Computed values

Mn5Si3-type Zr$_5$Si$_3$ was studied in HSE06, where its Θ$_D$ equals 495 K. Experiment gives Zr5Si3 (P63/mcm) a Debye temperature of 434 K (calorimetric, low-temperature specific heat). Rb$_2$CuCl$_4$ (rubidium tetrachlorocuprate) in Cmce was studied in r2SCAN+D4, where its net magnetization equals 0.14 μB per atom. Within PBE+D3, Zr$_2$Ga in I4/mcm is found to have a V/N of 19.7 A^3/atom. Experimentally, it has a volume of 20.39 Å³/atom (diffraction). Within PBE+D3, K$_2$FeGe$_3$Se$_8$ in P2$_1$ (remark: D3 may have made this false) is found to have a V/N of 27.6 A^3/atom. Experiment gives it a volume of 28.22 Å³/atom (153 K, diffraction). Within vdW-DF3-opt2, CaCl2-type CaBr2 in Pnnm is found to have a lattice parameter a of 6.479 Å, a b-axis length of 6.884 Å and a c lattice constant of 4.283 Å. Measurements on it find a = 6.584, b = 6.871, c = 4.342 Å (diffraction, on the paper's own axes). Within PBEsol, OsGe$_2$ (osmium digermanide) in C2/m is found to have an E$_f$ of -0.13 eV atom⁻¹. Within LC-ωPBE, KInSe2 in C2/c (on the r2SCAN+rVV10 structure) is found to have a calculated minimum direct band gap of 7.19 eV. In experiments on KInSe2 (C2/c), the optical gap is 2.71 eV (at an unstated temperature, from a Tauc plot of absorption, on a film). Within r2SCAN, BaMgF$_4$ (barium magnesium fluoride) in Cmc2$_1$ (on the r2SCAN+D4 structure) is found to have a high-frequency dielectric constant of 2.23. layered perovskite lanthanum dititanate in P2$_1$ was studied in HSE06, where its calculated VBM–CBM gap equals 4.57 eV. In the lab, La2Ti2O7 (P21) shows a band gap of 4.05 eV (layered perovskite, powder, UV-Vis diffuse reflectance). GdMnO$_3$ (gadolinium manganite) in Pnma was studied in PBEsol, where its net magnetization equals 0.60 μB per atom. 3R-copper aluminum oxide was studied in BLYP, where its low-frequency dielectric constant equals 9.5. Measurements on it find a static permittivity of 5.5 (single crystal, along c, polarized infrared reflectance). Within r2SCAN, B20 manganese monosilicide in P2$_1$3 is found to have a net magnetization of 1.01 μB per atom. Experiment gives MnSi (P213) a saturation moment per atom of 0.2 μB (B20, spontaneous moment per Mn; helimagnetic in zero field). Within PBE0, sillenite Bi$_{12}$GeO$_{20}$ (on the r2SCAN structure) is found to have a calculated minimum direct band gap of 4.67 eV. Within vdW-DF3-opt2, ε-Cu$_3$Sn in Cmcm is found to have an E$_f$ of 0.00 eV atom⁻¹. Experiment gives Cu3Sn (phase not stated) a formation enthalpy of -0.087 eV/atom (298 K). Within BEEF-vdW, AlO(OH) in Pmn21 is found to have an elastic stiffness c33 of 262 GPa, an elastic stiffness c44 of 120 GPa and an elastic stiffness c66 of 108 GPa. Within HSE06, Na2CdGe2S6 in Cc is found to have a V/N of 24.6 A^3/atom. When Na2CdGe2S6 (Cc) is measured, the volume is 23.93 Å³/atom (293 K, diffraction). Within BEEF-vdW, B2 TiNi in Pm-3m is found to have a B$_0$ of 155 GPa. As measured, it has a bulk modulus of 140 GPa (B2). Within G0W0@r2SCAN, cubic barium stannate (on the r2SCAN structure) is found to have a calculated minimum direct band gap of 3.51 eV. As measured, BaSnO3 (Pm-3m) has a smallest direct gap of 3.1 eV (cubic perovskite, single crystal, optical transmission). Within r2SCAN, KY(TeO$_3$)$_2$ in Pnma is found to have a V/N of 17.6 A^3/atom. Experimentally, it has a volume of 17.39 Å³/atom (298 K, diffraction). Within PBEsol, MoPt2-type VPt2 in Immm is found to have a lattice parameter a of 2.710 Å, a b-axis length of 3.779 Å and a c lattice constant of 8.305 Å. Experimentally, VPt2 (Immm) has a = 2.724 Å (X-ray powder diffraction, on the paper's own axes). Within r2SCANh, wulfenite (lead molybdate) in I4$_1$/a (remark: the highest polar mode's) is found to have a transverse optical phonon frequency at the Γ point of 778 cm-1. Within vdW-DF2, SrCu2O2 in I41/amd is found to have an E$_f$ of -1.70 eV atom⁻¹. Within HSE06, orthorhombic Fe$_7$C$_3$ in Pnma (remark: it relaxed far from the starting structure) is found to have a lattice parameter a of 4.782 Å, a b-axis length of 6.675 Å and a c lattice constant of 12.521 Å. Experimentally, it has a = 4.537, b = 6.892, c = 11.913 Å (diffraction, on the paper's own axes). Within vdW-DF2, cubic strontium titanate (remark: the highest polar mode's) is found to have a transverse optical phonon frequency at the Γ point of 502 cm-1.